{"compound": "RbInTe2", "space_group": "I4/mcm", "system": "(101) surface, 8.5 Å film", "method": "HSE06@PBE", "E_vac − E_VBM [eV]": 5.11}
{"compound": "tetragonal SnSi2Ge3(100)", "space_group": "No. 119", "system": "film thickness: 6.1 Å, termination: H", "method": "DFT-HSE06", "E_vac − E_VBM [eV]": 4.87}
{"compound": "SnPtS4", "space_group": "C2/m", "system": "sheet, 1 layer", "method": "DFT-HSE06", "E_vac − E_VBM [eV]": 6.76}
{"compound": "ordered Cd0.5Zn0.5S", "system": "thin film exposing the (11-20) face, approximately 8 Å thick, indexed in the ordered unit cell, with Se on the outermost S sites", "method": "DFT-PBE", "E_vac − E_VBM [eV]": 6.01}
{"compound": "rutile GeO2(101)", "space_group": "No. 136", "system": "4.8 Å slab", "method": "DFT-PBEsol", "E_vac − E_VBM [eV]": 8.25}
{"compound": "ordered PtS0.5Se1.5", "system": "2D sheet", "method": "DFT-PBEsol", "remark": "doubtful", "E_vac − E_VBM [eV]": 5.94}
{"compound": "monoclinic Y2Sc3N5(100)", "space_group": "No. 12", "system": "9.5 Å slab", "method": "DFT-PBEsol", "E_vac − E_VBM [eV]": 3.10}
{"compound": "orthorhombic InGa2PAs2(100)", "space_group": "No. 44", "system": "4.0 Å slab", "method": "HSE06@PBE", "E_vac − E_VBM [eV]": 5.62}
{"compound": "tetragonal CdSiBi2(110)", "space_group": "No. 122", "system": "11.5 Å slab", "method": "DFT-r2SCAN", "E_vac − E_VBM [eV]": 4.42}
{"compound": "rhombohedral InGaPAs(11-20)", "space_group": "No. 160", "system": "6.2 Å slab", "method": "HSE06@PBE", "E_vac − E_VBM [eV]": 5.50}
{"compound": "InGaSeTe", "system": "2D sheet", "method": "revPBE+D3", "remark": "doubtful", "E_vac − E_VBM [eV]": 4.81}
{"compound": "Cu2WS2Se2", "space_group": "Fmm2", "system": "sheet, 2 layers", "method": "LDA+U", "remark": "doubtful", "E_vac − E_VBM [eV]": 5.61}
{"compound": "trigonal In3AlGa2P3As3(10-10)", "space_group": "No. 157", "system": "18.5 Å slab", "method": "DFT-r2SCAN", "E_vac − E_VBM [eV]": 5.01}
{"compound": "rhombohedral In4AlP3As2(11-20)", "space_group": "No. 160", "system": "8.3 Å slab", "method": "DFT-PBEsol", "E_vac − E_VBM [eV]": 5.22}
{"compound": "monoclinic ordered Mg0.8Zn0.2O(100)", "space_group": "No. 12", "system": "8.6 Å slab", "method": "DFT-PBEsol", "E_vac − E_VBM [eV]": 4.36}
{"compound": "InI", "system": "(001) film, about 12 Å thick, with K for the outermost In", "method": "DFT-PBEsol", "E_vac − E_VBM [eV]": 4.37}
{"compound": "trigonal BeMgO2(11-20)", "space_group": "No. 156", "system": "9.1 Å slab", "method": "DFT-PBE", "E_vac − E_VBM [eV]": 5.36}
{"compound": "orthorhombic InGa2P2As(100)", "space_group": "No. 44", "system": "6.1 Å slab", "method": "BLYP", "E_vac − E_VBM [eV]": 4.77}
{"compound": "trigonal GeC5(11-20)", "space_group": "No. 156", "system": "5.5 Å slab", "method": "HSE03", "E_vac − E_VBM [eV]": 5.06}
{"compound": "2H-CuGaO2(11-20)", "system": "4.5 Å slab", "method": "DFT-PBE", "E_vac − E_VBM [eV]": 4.77}
{"compound": "hexagonal CaFI(11-20)", "space_group": "No. 194", "system": "11.0 Å slab", "method": "DFT-PBE", "E_vac − E_VBM [eV]": 5.84}
{"compound": "rhombohedral ordered Mg0.25Zn0.75O(11-20)", "space_group": "No. 160", "system": "8.1 Å slab", "method": "HSEsol", "E_vac − E_VBM [eV]": 6.79}
{"compound": "orthorhombic BiSbS2I2", "space_group": "No. 26", "system": "2D sheet, 1-layer-thick film", "method": "PBE+D3(BJ)", "E_vac − E_VBM [eV]": 6.18}
{"compound": "zincblende InP(110)", "system": "12.5 Å slab", "experimental value": "ionisation energy 5.85 eV ((110) face, photoemission)", "method": "DFT-PBE", "E_vac − E_VBM [eV]": 5.18}